How well do first-principles methods describe NaMoF6 (Fm-3m)?

Lattice constant a
- calculated, r2SCAN: 8.272 Å
- lab: 8.15 Å (cubic, NaSbF6 type, X-ray powder diffraction)

Volume
- calculated, r2SCAN: 17.9 Å³/atom
- calculated, PBEsol: 18.16 Å³/atom
- calculated, CHGNet 0.3.0 (machine-learned potential): 18.44 Å³/atom
- calculated, PET-OMat-S (machine-learned potential): 18.98 Å³/atom
- calculated, MACE-MPA-0 (machine-learned potential): 20.07 Å³/atom
- lab: 17.19 Å³/atom (diffraction)